Simulation summary

HfO2 (C2/m) was studied in r2SCAN, where its lattice parameter a equals 6.033 Å, its b lattice parameter equals 8.834 Å, its cell length c equals 5.650 Å, its mass per unit volume equals 8.144 g cm⁻³, its average nearest-neighbor distance equals 2.040 Å and its cell angle beta (conventional cell) equals 121.2 deg. When HfO2 (phase not stated) is measured, the density is 10.2 g/cm³.
A Br-for-Te substitution (Br(Te)) (next to 3 Ag and 3 Sb) in Ag4GeSb3Te8 (R-3m) (sublattice concentration 1/16) was studied in r2SCAN, where its lattice parameter a equals 8.588 Å, its cell length c equals 20.81 Å, its average nearest-neighbor distance at the 6-coordinate dopant site equals 3.073 Å and its volumetric strain based on volume per atom equals 0.457 %.
Ba4As2S (Fd-3m) was studied in HSE06, where its lattice parameter a equals 13.50 Å, its mass per unit volume equals 3.946 g cm⁻³, its average nearest-neighbor distance equals 3.175 Å and its mean interatomic distance between sulfur and its 4 nearest neighbouring atoms equals 3.144 Å.
BaLiAs (P-6m2) was studied in r2SCAN, where its lattice parameter a equals 4.527 Å and its cell length c equals 4.596 Å.
Within r2SCAN, A15 V3Pt (Pm-3n) is found to have a lattice parameter a of 4.784 Å. Measurements on V3Pt (Pm-3n) find a = 4.814 Å (A15).
Within HSE06, an In-for-Ga substitution (In(Ga)) in GaN (P4_2/mnm) (sublattice concentration 1/16) is found to have a lattice parameter a of 5.505 Å, a cell length c of 3.204 Å, an average nearest-neighbor distance at the 4-coordinate dopant site of 2.111 Å and a volumetric strain based on volume per atom of 1.999 %.
Within r2SCAN, Sn substituting for P (4-fold site) in MgP2 (Cmce) (1 in 24) is found to have a lattice parameter a of 7.467 Å, a b lattice parameter of 8.410 Å, a cell length c of 11.00 Å, an average nearest-neighbor distance at the 2-coordinate dopant site of 2.514 Å and a volumetric strain based on volume per atom of 2.230 %.
Within r2SCAN, a Nb-for-Sn substitution (Nb(Sn)) in rock-salt SnSe (sublattice concentration 1/16) is found to have a lattice parameter a of 5.991 Å, an average nearest-neighbor distance at the 6-coordinate dopant site of 2.822 Å and a volumetric strain based on volume per atom of -1.565 %.
Within r2SCAN, a Ge-for-In substitution (Ge(In)) (site 2 of 2) in Ga2In2AsSb3 (Pm) (sublattice concentration 1/8) is found to have a lattice parameter a of 7.233 Å, a b lattice parameter of 4.378 Å, a cell length c of 7.598 Å, an average nearest-neighbor distance at the 4-coordinate dopant site of 2.660 Å and a volumetric strain based on volume per atom of -0.644 %.
A La-for-Sc substitution (La(Sc)) (7-fold site) in Ir3Sc4 (R-3m) (sublattice concentration 1/16) was studied in r2SCAN, where its lattice parameter a equals 4.562 Å, its cell length c equals 22.14 Å, its average nearest-neighbor distance at the 7-coordinate dopant site equals 2.888 Å and its volumetric strain based on volume per atom equals 2.187 %.
Within r2SCAN+rVV10, a Ta-for-Mo substitution (Ta(Mo)) (site 2 of 2) in VMo3S6Se2 (P-6m2) (sublattice concentration 1/9) is found to have a lattice parameter a of 3.223 Å, a cell length c of 24.93 Å, an average nearest-neighbor distance at the 6-coordinate dopant site of 2.441 Å and a volumetric strain based on volume per atom of 0.384 %.
Ga2Mg2S5 (P-3m1) was studied in HSE06+D3, where its lattice parameter a equals 3.687 Å, its cell length c equals 15.31 Å, its mass per unit volume equals 3.210 g cm⁻³, its average nearest-neighbor distance equals 2.337 Å and its average spacing between neighboring layers equals 15.31 Å.
Within PBEsol, a Re-for-Mo substitution (Re(Mo)) in D019 Co3Mo (16.7% Re-doped) is found to have a lattice parameter a of 5.035 Å, a cell length c of 4.028 Å, an average nearest-neighbor distance at the 12-coordinate dopant site of 2.501 Å and a volumetric strain based on volume per atom of -0.229 %.
Within r2SCAN, Mn substituting for Ta in Ta3Co (Pm-3n) (1 in 24) (remark: doubtful) is found to have a lattice parameter a of 5.040 Å, an average nearest-neighbor distance at the 14-coordinate dopant site of 2.908 Å and a volumetric strain based on volume per atom of -0.558 %.
Within r2SCAN, Bi2SnZn (I-42d) is found to have a lattice parameter a of 6.505 Å, a cell length c of 13.12 Å, a mass per unit volume of 7.203 g cm⁻³, an average nearest-neighbor distance of 2.777 Å and a minimum nearest-neighbour distance of 2.726 Å.
Within r2SCAN, an Ag-for-Mn substitution (Ag(Mn)) in SnMnLi2Se4 (I-4) (sublattice concentration 1/4) is found to have a lattice parameter a of 5.893 Å, a cell length c of 11.76 Å, an average nearest-neighbor distance at the 4-coordinate dopant site of 2.623 Å and a volumetric strain based on volume per atom of -0.027 %.
La5Si2Te (Fmmm) was studied in PBEsol, where its lattice parameter a equals 11.27 Å, its b lattice parameter equals 11.27 Å and its cell length c equals 14.21 Å.
Within r2SCAN, LiCNS (Pnma) is found to have a lattice parameter a of 12.44 Å, a b lattice parameter of 3.668 Å and a cell length c of 5.292 Å. When LiCNS (Pnma) is measured, a = 12.151, b = 3.736 Å (single crystal, single-crystal X-ray diffraction, on the paper's own axes).
A Sb-for-Sn substitution (Sb(Sn)) in antiperovskite SnCo3C (Pm-3m) (sublattice concentration 1/7) was studied in r2SCAN, where its lattice parameter a equals 3.825 Å, its average nearest-neighbor distance at the 12-coordinate dopant site equals 2.694 Å and its volumetric strain based on volume per atom equals 0.051 %.
Within r2SCAN+D3(BJ), CdCa2I6 (P-31m) is found to have a lattice parameter a of 7.620 Å and a cell length c of 7.012 Å.
Within PBEsol, a Sb-for-Pb substitution (Sb(Pb)) (site 2 of 3) in Pb4SSe3 (Imm2) (sublattice concentration 1/16) is found to have a lattice parameter a of 6.040 Å, a b lattice parameter of 12.09 Å, a cell length c of 6.063 Å, an average nearest-neighbor distance at the 6-coordinate dopant site of 2.927 Å and a volumetric strain based on volume per atom of -0.341 %.
Within r2SCAN, Sr2MgPt2Sn3 (Cm) is found to have a lattice parameter a of 11.56 Å, a b lattice parameter of 4.440 Å, a cell length c of 7.660 Å, a mass per unit volume of 7.989 g cm⁻³, an average nearest-neighbor distance of 2.858 Å and a cell angle beta (conventional cell) of 91.05 deg.
Within r2SCAN, an Y-for-Ti substitution (Y(Ti)) in NiAs-type TiSe (sublattice concentration 1/18) is found to have a lattice parameter a of 3.459 Å, a cell length c of 6.785 Å, an average nearest-neighbor distance at the 6-coordinate dopant site of 2.745 Å and a volumetric strain based on volume per atom of 2.471 %.
alpha-FeSi2 was studied in r2SCAN, where its lattice parameter a equals 2.681 Å and its cell length c equals 5.105 Å. In experiments on FeSi2 (P4/mmm), a = 2.69, c = 5.13 Å (α).
SiSb4Te7 (P-3m1) was studied in r2SCAN+rVV10, where its lattice parameter a equals 4.244 Å and its cell length c equals 24.13 Å.
Within r2SCAN, P substituting for N (site 1 of 6) in Y2Sc3AlN6 (Pm) (1 in 12) is found to have a lattice parameter a of 5.726 Å, a b lattice parameter of 3.395 Å, a cell length c of 8.089 Å, an average nearest-neighbor distance at the 6-coordinate dopant site of 2.490 Å and a volumetric strain based on volume per atom of 9.214 %.
Within r2SCAN, Cd substituting for Zn in Mg3PtPd2Zn3 (P-62m) (1 in 9) is found to have a lattice parameter a of 7.535 Å, a cell length c of 2.887 Å, an average nearest-neighbor distance at the 13-coordinate dopant site of 2.903 Å and a volumetric strain based on volume per atom of 1.500 %.
Within PBEsol, a Nb-for-Ta substitution (Nb(Ta)) in GaCo2Ta (Fm-3m) (sublattice concentration 1/8) is found to have a lattice parameter a of 5.880 Å, an average nearest-neighbor distance at the 8-coordinate dopant site of 2.553 Å and a volumetric strain based on volume per atom of 0.052 %.
Within r2SCAN, a Ga-for-Sn substitution (Ga(Sn)) in SnBiAgS4 (Imma) (sublattice concentration 1/4) is found to have a lattice parameter a of 7.702 Å, a b lattice parameter of 7.863 Å, a cell length c of 11.11 Å, an average nearest-neighbor distance at the 6-coordinate dopant site of 2.517 Å and a volumetric strain based on volume per atom of -2.441 %.
An As-for-Ge substitution (As(Ge)) (next to 2 Ir and 2 Ni) in IrNi3La2Ge4 (Cmm2) (sublattice concentration 1/12) was studied in r2SCAN, where its lattice parameter a equals 6.016 Å, its b lattice parameter equals 6.055 Å, its cell length c equals 9.679 Å, its average nearest-neighbor distance at the 4-coordinate dopant site equals 2.444 Å and its volumetric strain based on volume per atom equals 0.091 %.
A Ga-for-Al substitution (Ga(Al)) (site 1 of 5) in Al7La2Mg (P-4m2) (sublattice concentration 1/28) was studied in r2SCAN, where its lattice parameter a equals 4.384 Å, its cell length c equals 11.33 Å, its average nearest-neighbor distance at the 8-coordinate dopant site equals 2.906 Å and its volumetric strain based on volume per atom equals -0.221 %.
As substituting for O (site 1 of 4) in CaGe2O5 (Pbam) (1 in 20) was studied in r2SCAN, where its lattice parameter a equals 7.514 Å, its b lattice parameter equals 8.421 Å, its cell length c equals 5.864 Å, its average nearest-neighbor distance at the 2-coordinate dopant site equals 2.302 Å and its volumetric strain based on volume per atom equals 6.229 %.